First-principles data

Calculations on ZrCo6Ge6 (space group P6/mmm, No. 191) (biaxially strained by +1% in the (0001) plane) with DFT (LDA) yield a density of states within about 0.4 eV of the Fermi energy of 0.809 states/eV per atom.
Calculations on WNbAl10 (space group P312, No. 149) with DFT-r2SCAN (remark: doubtful) yield a density of states within about 0.4 eV of the Fermi energy of 0.266 states/eV per atom.
Calculations on ordered PtGe0.125Si0.875 (space group Pm, No. 6) (sheared by +4.5% between the [100] and [001] axes) with DFT-PBEsol yield a density of states within about 0.4 eV of the Fermi energy of 0.259 states/eV per atom, a strain energy Es of 9.618 meV per atom and a stress in shear of 4.528 GPa.
Calculations on C5Si7 (space group P3m1, No. 156) (P = 1.5 GPa) with PBE+D3(BJ) yield a density of states within about 0.4 eV of the Fermi energy of 0.180 states/eV per atom.
Calculations on Ti2NbVO8 (space group Pmmm, No. 47) (biaxially strained by -1% in the (100) plane) with DFT-PBEsol yield a density of states within about 0.4 eV of the Fermi energy of 0.424 states/eV per atom, a spin polarization P close to the Fermi level of 62.30 %, a maximum site-projected spin moment of 1.253 μB, a strain energy Es of 2.841 meV per atom and an average of the two in-plane principal stresses (tension taken as positive) of -3.825 GPa.
With PW91, we obtain for Li8VO6 (space group R-3) (+2.25% biaxial strain in the (0001) plane, other dimensions held) (remark: doubtful: the average over energy may be far from the value at the Fermi level itself, and can even change the other way) a density of states within about 0.4 eV of the Fermi energy of 0.242 states/eV per atom.
With PW91, we obtain for L10 PtFe (space group P4/mmm, No. 123) a density of states within about 0.4 eV of the Fermi energy of 1.032 states/eV per atom and a maximum site-projected spin moment of 3.062 μB. When PtFe (P4/mmm) is measured, the ordered moment is 2.8 μB (for Fe, by neutron diffraction, on a bulk sample).
Calculations on TiMo2NbS8 (space group P3m1, No. 156) (biaxially strained by +2% in the (0001) plane) with vdW-DF-C09 yield a density of states within about 0.4 eV of the Fermi energy of 0.303 states/eV per atom.